PBE predicts that the (001) surface of HfSe2 in P21/c (9.7 Å film) has a calculated lowest direct band-gap energy E_dir of 1.096 eV. As measured, bulk HfSe2 (1T, P-3m1) has a smallest direct gap of 2.02 eV (reflectivity).
PBEsol gives Ga4Te3SSe2 in P1 a ρ_calc of 5.183 g cm⁻³, a mean distance to the closest neighbouring atom of 2.449 angstrom, a lattice parameter along the a axis of 6.823 angstrom, a b of 6.960 angstrom, a unit-cell parameter c of 7.637 angstrom and an average distance between S and its 3 nearest neighbours of 2.378 angstrom.
PBEsol gives the (110) HfVB2 surface in Pmn2_1 (film thickness 8.2 Å) a calculated bandgap of 0.00 eV.
PBEsol gives Li2Pd3Pt9Cd2 in Fmm2 an average DOS within approximately ±0.4 eV of the Fermi level of 0.754 states/eV per atom and a mixing energy relative to LiPt6Cd and LiPd6Cd in the P4/mmm structure of -2.567 meV per atom.
MACE-MPA-0 (machine-learned potential) gives the (100) Sc3Al2N5 surface in C2/m (film thickness 17.7 Å) a γ_surf of 2.66 J/m².
PBEsol predicts that the (110) surface of NbCoPb in F-43m (4.2 Å film) has an E_vac − E_F of 4.22 eV.
PBE gives the (010) Lu2YN3 surface in Immm (film thickness 9.6 Å) a γ_surf of 1.08 J/m².
PBE predicts that gamma′-TaCo3 has an average DOS within approximately ±0.2 eV of the Fermi level of 0.915 states/eV per atom and a Fermi-surface average of v_F of 2.649 10⁵ m/s.
SevenNet-0 (machine-learned potential) predicts that the (100) InScO3 surface in C2/m (film thickness 17.5 Å) has a γ_surf of 0.79 J/m².
PBE gives a N-for-C substitution (site 1 of 4) in GeSi4C4Sn in Cm (1 out of 12) a lattice parameter along the a axis of 5.713 angstrom, a b of 3.297 angstrom, a unit-cell parameter c of 14.27 angstrom, an average distance from the impurity site to the 4 nearest atoms of 1.985 angstrom and a volumetric strain based on volume per atom of -0.270 %.
PBE gives the (11-20) AgAuCd2Sb2 surface in R3m (film thickness 7.1 Å) a calculated bandgap of 0.00 eV.
PBEsol gives In2Al3Sb5 in Imm2 a conduction-band effective mass of 0.04 m₀.
vdW-DF-cx predicts that Nb3W3C5 in Cm has an average DOS within approximately ±0.4 eV of the Fermi level of 0.411 states/eV per atom.
PBE predicts that the (110) molybdenum tetraboride surface in Immm (film thickness 7.6 Å) has a mean distance to the closest neighbouring atom of 1.826 angstrom, a separation of the film's two opposite outermost atomic planes of 5.662 angstrom and a min. internuclear distance of 1.679 angstrom.
HSE06+D3(BJ) gives the (11-20) CdHgTe2 surface in P3m1 (film thickness 9.2 Å) a calculated bandgap of 1.89 eV.
revPBE+D3(BJ) gives Cd8Zn4Se3S5Te4 in P1 (remark: doubtful: it includes the strain energy of another functional's geometry) an E_f of -0.52 eV/atom.
PBE+D3(BJ) predicts that a Mg-for-Ag substitution in AgLi5AlSn in R3m (1 out of 4) has an average DOS within approximately ±0.4 eV of the Fermi level of 0.311 states/eV per atom.
HSEsol gives Ag6Al5InO12 in P-31m a calculated bandgap of 2.69 eV.
PW91 predicts that a N-for-C substitution (site 4 of 4) in NbSi3C4 in P3m1 (x_N = 6.25%) has an average DOS within approximately ±0.4 eV of the Fermi level of 0.267 states/eV per atom.
PBE gives the (010) HfZr2Ni3Al3 surface in Amm2 (film thickness 5.9 Å) an average DOS within approximately ±0.2 eV of the Fermi level of 1.000 states/eV per atom.
HSEsol predicts that a nanosheet of GeSb2Se2Te2 has a calculated largest eigenvalue gap in the neighborhood of the Fermi level of 0.827 eV and a calculated ε(lowest unoccupied) − ε(highest occupied) of 0.827 eV.
r2SCAN predicts that Ti substituting for Ta in Ba4Ta2O9 in P63/m (1 in 4) has a calculated largest eigenvalue gap in the neighborhood of the Fermi level of 4.289 eV and a calculated ε(lowest unoccupied) − ε(highest occupied) of 0.046 eV.
SevenNet-l3i5+D3(BJ) (machine-learned potential) predicts that a Mg-for-Al substitution in InAlO3 in P6_3/mmc (1 out of 6) has a substitution energy of 2.12 eV.
LDA+U gives a neutral Cu interstitial in HfO2 in P42/nmc (24-atom cell) (remark: doubtful) a net μ_spin per cell of 0.000 Bohr magnetons and a largest local magnetic moment (spin contribution) of 0.000 Bohr magnetons.